Simulation summary

formula	space group	case	experiment	theory	result
Ag<sub>2</sub>Na<sub>2</sub>Te<sub>3</sub>Zn	P6<sub>3</sub>mc	-	-	r2SCAN	mean atomic volume 26.4 Å^3/atom
C<sub>2</sub>NiTh<sub>2</sub>	I4/mmm	-	-	r2SCAN+rVV10	density 10.50 g/cm^3; decomposition energy (negative if stable) -58 meV per atom; E<sub>coh</sub> 7.08 eV per atom; DOS(E<sub>F</sub>) 0.27 per eV per atom
Cs<sub>2</sub>HIO	P2<sub>1</sub>/m	-	-	HSE06	calculated E<sub>g</sub> 4.68 eV
Cl<sub>3</sub>CsHg	I4/mcm	-	Cl3CsHg (P21/c): volume = 31.11 Å³/atom (diffraction)	r2SCAN	mean atomic volume 31.4 Å^3/atom
LiNaTe	Pnma	-	volume = 25.07 Å³/atom (diffraction)	r2SCAN	mean atomic volume 24.5 Å^3/atom
AgF<sub>3</sub>K	Pnma	-	-	r2SCAN	largest altermagnetic splitting between spin-up and spin-down bands 0.03 eV; avg. altermagnetic splitting ΔE<sub>avg</sub> 0.003 eV; energy of the lowest non-altermagnetic order relative to the lowest altermagnetic order 0.5 meV per magnetic atom
NPaTe	Pmmn	-	-	r2SCAN+rVV10	mean atomic volume 26.1 Å^3/atom
CaCo<sub>2</sub>P<sub>2</sub>	I4/mmm	NSP calculation	-	r2SCAN	bulk modulus B 99 GPa
CsH<sub>3</sub>V	P6<sub>3</sub>/mmc	-	-	r2SCAN+rVV10	net magnetic moment μ 0.00 μ_B/atom
1T-TiS2	P-3m1	-	-	r2SCAN+rVV10	net magnetic moment μ 0.00 μ_B/atom
Cu<sub>2</sub>O<sub>2</sub>Sr	I4<sub>1</sub>/amd	-	density = 5.51 g/cm³ (single crystal, direct density measurement)	r2SCAN	density 5.61 g/cm^3; E<sub>coh</sub> 4.58 eV per atom
ScNi2B2C	I4/mmm	-	-	r2SCAN	mean atomic volume 10.0 Å^3/atom
As<sub>2</sub>GeK<sub>2</sub>	Ibam	-	volume = 30.58 Å³/atom (diffraction)	r2SCAN	mean atomic volume 30.9 Å^3/atom
CuSiTi	P-62m	-	-	r2SCAN	mean atomic volume 13.7 Å^3/atom
RbSnCl3	P21/c	-	-	r2SCAN+rVV10	formation energy -1.69 eV per atom
Bi2CuO4	C2/c	-	-	constrained RPA (on PBEsol's bands without spin)	constrained-RPA on-site interaction U for the frontier d manifold 2.0 eV; cRPA U/W ratio of the frontier d bands 1.84; ion-to-ion electron-transfer cost over the orbitals' spread due to hopping 2.33